{"formula": "Co2Ge (cobalt germanide)", "case": "slab cut parallel to the (100) plane, thickness ≈ 7 Å, Ir substituted for the outermost Co", "xc": "HISS", "magnetic moment [μB per atom]": 0.97}
{"formula": "intermetallic Pt5Ni4Cu(1 1 0) surface", "sg": "P4/mmm", "case": "5.7 Å thick film", "xc": "HSE06", "magnetic moment [μB per atom]": 0.70}
{"formula": "intermetallic MnNi5(10-10) surface", "sg": "P-62m", "case": "3.7 Å thick film", "xc": "HSE06", "magnetic moment [μB per atom]": 1.41}
{"formula": "hcp Er", "xc": "PBEsol", "magnetic moment [μB per atom]": 2.24, "experimental value": "saturation moment per atom = 9.1 μB (low-temperature saturation magnetization)"}
{"formula": "intermetallic MnCuGa(10-10) surface", "sg": "P-62m", "case": "14.1 Å thick film", "xc": "HSE06", "magnetic moment [μB per atom]": 1.39}
{"formula": "Ca2MnN3 (calcium manganese nitride)", "sg": "P-1", "case": "(0 0 1) surface plane, 17.3 Å thick film", "xc": "r2SCAN", "magnetic moment [μB per atom]": 0.17}
{"formula": "Mn3SiC", "sg": "I4/mcm", "xc": "BEEF-vdW", "remark": "doubtful", "magnetic moment [μB per atom]": 0.18}
{"formula": "intermetallic Co2Pt3Ni4", "sg": "C2/m", "xc": "PBEsol", "magnetic moment [μB per atom]": 0.84}
{"formula": "BaV2F6 (barium vanadium fluoride)", "sg": "P-31m", "case": "(11-20) surface plane, 11.0 Å thick film", "xc": "PBEsol", "remark": "not the ground state", "magnetic moment [μB per atom]": 0.67}
{"formula": "Mn2HfWO8 (manganese hafnium tungsten oxide)", "sg": "Cmmm", "case": "(0 1 0) surface plane, 10.5 Å thick film", "xc": "HSE06", "remark": "not the ground state", "magnetic moment [μB per atom]": 0.67}
{"formula": "intermetallic IrNi5(0 1 0) surface", "sg": "Cm", "case": "3.8 Å thick film", "xc": "HSE06", "magnetic moment [μB per atom]": 1.04}
{"formula": "Mo2W2ReS9Te", "sg": "Cm", "xc": "rVV10", "magnetic moment [μB per atom]": 0.04}
{"formula": "intermetallic InMn2Rh3", "sg": "P4/mmm", "xc": "r2SCAN", "magnetic moment [μB per atom]": 1.49}
{"formula": "Ti6Fe2CoIr3", "sg": "I4mm", "xc": "r2SCAN", "magnetic moment [μB per atom]": 0.26}
{"formula": "ZrTiCu", "case": "(110) film, about 9 Å thick, with Au for the outermost Cu", "xc": "r2SCAN", "magnetic moment [μB per atom]": 0.36}
{"formula": "Sr2UCuAgS5", "sg": "Cm", "xc": "PBEsol", "magnetic moment [μB per atom]": 0.20}
{"formula": "U2Ir2Sn", "sg": "P4/mbm", "case": "(100) surface, 11.4 Å film", "xc": "BEEF-vdW", "magnetic moment [μB per atom]": 0.72}
{"formula": "TiWCoRu5Al4", "sg": "Pmm2", "xc": "BEEF-vdW", "magnetic moment [μB per atom]": 0.01}
{"formula": "Sc3Ru2Ir", "case": "(10-10) film, about 8 Å thick ({211} on the underlying cubic axes), with Co for the outermost Ir", "xc": "PBEsol", "magnetic moment [μB per atom]": 0.06}
{"formula": "BaOsF6 (barium osmium fluoride)", "sg": "R-3", "case": "(11-20) surface plane, 3.7 Å thick film", "xc": "HSE06", "magnetic moment [μB per atom]": 0.25}
{"formula": "Co", "sg": "Fm-3m", "case": "(111) surface, 4.0 Å film", "xc": "PBEsol", "remark": "doubtful", "magnetic moment [μB per atom]": 1.69}
{"formula": "L12 Mn3Sb(1 1 1) surface", "sg": "Pm-3m", "case": "8.7 Å thick film", "xc": "rev-vdW-DF2", "magnetic moment [μB per atom]": 2.03}
{"formula": "MnFe3Ni", "sg": "I4mm", "case": "(110) surface, 5.9 Å film", "xc": "PBEsol", "remark": "doubtful", "magnetic moment [μB per atom]": 1.40}
{"formula": "Fe2SnF6 (iron tin fluoride)", "sg": "C2/m", "xc": "PBEsol", "magnetic moment [μB per atom]": 0.89}
{"formula": "Ta2VO6 (tantalum vanadium oxide)", "sg": "C2/m", "case": "(0 1 0) surface plane, 3.7 Å thick film", "xc": "TM", "magnetic moment [μB per atom]": 0.33}
{"formula": "FeCo4Ge", "case": "(100) film, about 15 Å thick (on the ordered crystal's own axes)", "xc": "HISS", "magnetic moment [μB per atom]": 1.75}
{"formula": "σ-Ni2P2O7(0 1 0) surface", "case": "14.7 Å thick film", "xc": "BEEF-vdW", "remark": "not the ground state", "magnetic moment [μB per atom]": 0.36}
{"formula": "intermetallic LiTiFePt(1 1 0) surface", "sg": "F-43m", "case": "4.2 Å thick film", "xc": "r²SCAN+rVV10", "remark": "doubtful", "magnetic moment [μB per atom]": 0.34}
{"formula": "FeB (iron boride)", "sg": "Cmcm", "case": "(1 0 0) surface plane, 8.5 Å thick film", "xc": "PBEsol", "magnetic moment [μB per atom]": 0.69}
{"formula": "intermetallic Ru3Co4Ag", "sg": "P1", "xc": "r2SCAN", "magnetic moment [μB per atom]": 1.01}
{"formula": "VPt3", "sg": "Pm-3m", "case": "(311) surface, 5.8 Å film", "xc": "HSE06", "magnetic moment [μB per atom]": 0.47}
{"formula": "KMnVF6 (potassium manganese vanadium fluoride)", "sg": "P312", "case": "(11-20) surface plane, 8.2 Å thick film", "xc": "r²SCAN+rVV10", "magnetic moment [μB per atom]": 0.78}